Calculated properties

* monoclinic PbGeSi2O8 [Pm]: HSE06 computed band gap 2.2 eV
* tetragonal SnS2 (tin disulfide) [I-42d], +1.2% (001) biaxial strain: HSE06@PBE computed band gap 2.9 eV; vs experiment: unstrained SnS2 (P-3m1): optical gap 2.29 eV (300 K, piezoreflectance)
* hexagonal GaBNSb [P-6m2]: HSE03 computed band gap 0.0 eV
* In2TeS [Fmmm], +1.6% uniaxial strain along [001]: r2SCAN computed band gap 0.3 eV